DFT results

[HSE06 hybrid DFT] HgPb5Se6 (space group C2/m), (001) in-plane biaxial strain of -1.5%: calculated bandgap energy = 0.66 eV
[HSE06+D3(BJ)] C16H6Cl2N4 (space group P21/c): atomic volume = 11.4 A^3/atom; vs measured: volume 11.69 Å³/atom (296 K, diffraction)
[B1WC] Al3B2Sb5 (space group I-4m2): calculated bandgap energy = 0.90 eV
[non-SCC DFTB+LJ (tight binding)] monoclinic benzene (C6H6) (space group P21/c), external pressure of 3 GPa (remark: doubtful): electron effective mass m* = 8.95 mₑ
[HSE06 hybrid DFT] Bi4LiNb3O14 (space group C2/c): a-axis lattice constant = 13.06 Å, unit-cell parameter b = 7.686 Å, lattice parameter c = 12.18 Å, theoretical density = 7.463 g/cm3, average nearest-neighbor distance = 1.976 Å, angle β between the conventional lattice vectors a and c = 101.6 °; vs measured: a = 13.035, b = 7.647, c = 12.217 Å (diffraction, on the paper's own axes)
[HISS] Mg3PbH2 (space group Cmcm): minimum optical phonon frequency ω_min at the Γ point (imaginary modes negative) = 51.24 cm⁻¹
[PET-OMat-S (machine-learned potential)] RuTi3Zn2 (space group I4/mmm), I4/mmm chemical order, 56% hetero-pairs: atomic volume = 15.2 A^3/atom
[DFT (PBEsol)] NbRu4Ta3 (space group I4/mmm), +0.8% axial strain in the [110] direction: atomic volume = 15.6 A^3/atom
[r2SCAN meta-GGA] CoIr2Mo (space group Cmcm): a-axis lattice constant = 5.411 Å, unit-cell parameter b = 9.309 Å, lattice parameter c = 4.282 Å, theoretical density = 16.61 g/cm3, average nearest-neighbor distance = 2.618 Å, minimum first-shell coordination distance d_min of Co = 2.618 Å
[v2-sregTM] NiPSbZr2 (space group P63/mmc), +3.6% (0001) biaxial strain, out-of-plane dimension fixed: calculated bandgap energy = 0.00 eV
[r2SCAN meta-GGA] RhV2 (space group I4/mmm): atomic volume = 13.4 A^3/atom
[DFT (PBEsol)] LaNbO6Zr (space group P-31c), in the LaTiNbO6 lattice: electron effective mass m* = 1.57 mₑ
[HSE06 hybrid DFT] LaLuO3 (space group Pnma): calculated bandgap energy = 6.40 eV; vs measured: optical gap 5.6 eV (at an unstated temperature, on a single crystal)
[DFT (PBEsol)] C5Si4V (space group R3m): enthalpy of formation = -0.10 eV per atom
[PET-OMAD-S+D3(BJ) (machine-learned potential)] Be2Se3Te2Zn3 (space group Cm): G_H = 32.27 GPa, E_Hill = 83.09 GPa, Poisson's ratio from the Hill-averaged bulk and shear moduli = 0.287, aggregate compressional wave velocity V_P = 4.436 km/s, transverse acoustic velocity v_T in polycrystalline form = 2.423 km/s, θ_D from elastic constants = 290.0 K
[PBEsol+DMFT] GaRh3 (space group Fm-3m): largest long-lived d-shell local moment in the paramagnetic state = 0.340 μ_B, largest equal-time local magnetic moment of any d shell = 1.305 μ_B, quasiparticle mass enhancement = 1.371
[HSE06 hybrid DFT] CaIn2Te4 (space group I422): enthalpy of formation = -0.77 eV per atom
[r2SCAN meta-GGA] Ge3Hf8Ni (space group P422), +3% shear deformation between [100] and [001]: average nearest-neighbor distance = 2.708 Å, minimum first-shell coordination distance d_min of Hf = 2.729 Å, maximum distance from Hf to its first-shell neighbors = 3.557 Å
[SOGGA11-X] AgAlZrTe4 (space group I-4): calculated bandgap energy = 3.17 eV
[PET-OMat-S (machine-learned potential)] CsRbCdFeH6 (space group P3m1): minimum optical phonon frequency ω_min at the Γ point (imaginary modes negative) = 53.66 cm⁻¹
[M06-SX] CdHg3Te4 (space group Pmn21), -2.25% biaxial strain in the (001) plane, other dimensions held: calculated direct band gap = 0.563 eV
[DFT (PBEsol)] CGe2Si11 (space group Imm2), external pressure of 6 GPa: density of states within about 0.4 eV of the Fermi energy = 0.084 states/eV per atom
[HSE06 hybrid DFT] Fe3MnS4 (space group P-42m): largest atomic spin magnetic moment = 4.082 μ_B
[MS-B86bl] AuBr5C3ClN (space group P21/m) (remark: doubtful: it includes the strain energy of another functional's geometry): enthalpy of formation = 0.25 eV per atom